{"formula": "Janus SSeSn", "case": "2D form, 1-layer slab", "measured": "SSeSn (alloy, P-3m1): band gap 1.59 eV (nanostructure, diffuse reflectance)", "xc": "vdW-DF2", "theoretical band gap [eV]": 0.9}
{"formula": "ScAlO3 (scandium aluminate)", "sg": "C2/m, no. 12", "case": "(001) surface, 19.2 Å thick film", "xc": "DFT (PBEsol)", "theoretical band gap [eV]": 3.8}